alpha-cristobalite silica, +1.5% shear strain between [001] and [110] by HSE06 => calculated smallest direct gap 7.411 eV, hole mass (harmonic mean over directions) 1.665 m_e, energy relative to the unstrained cell 0.850 meV/atom, shear stress 1.187 GPa; vs measured: unstrained SiO2 (P42/mnm): optical gap = 8.75 eV (single crystal, 290 K, optical absorption threshold)
MgTiN2 [I41/amd, no. 141] by PET-MAD-S 1.6 (machine-learned potential) => elastic constant C44 186.4 GPa, Poisson's ratio (Hill average) 0.175, longitudinal speed of sound in a polycrystal 10.00 km/s, transverse speed of sound in a polycrystal 6.280 km/s, elastic Debye temperature 963.6 K